DFT results

PBEsol+D3 gives a sheet of ZnO an IP of 4.18 eV.
PBE predicts that Ag7FeAs4 (space group C2/c, No. 15) has a net spin moment of 0.26 μB/atom.
PET-OMAD-S (machine-learned potential) predicts that Zr2Hf2CN3 (space group Imm2, No. 44) has a formation enthalpy of -1.76 eV/atom.
PBE gives WTaN2 (space group Imm2, No. 44) a mean atomic volume of 10.6 Å³ per atom.
PBE predicts that GaIn4CuS8 (space group F-43m, No. 216) has a formation enthalpy of -0.54 eV/atom.
PBE gives T′-PdLa2O4 (space group I4/mmm, No. 139) (at a pressure of 2 GPa) a mean atomic volume of 14.9 Å³ per atom. In experiments on PdLa2O4 (I4/mmm) at ambient pressure, the volume is 14.82 Å³/atom (diffraction).
PBE0@PBE predicts that a sheet of Mo2WS4TeSe (remark: doubtful) has an IP of 5.78 eV.
PBE gives Ga3In3As5Sb (space group Cm, No. 8) (uniaxial strain ∥ [010]: +0.75%) a strain-induced change in total energy of 0.313 meV per atom and an applied uniaxial stress (σ > 0 for tension) of 0.568 GPa.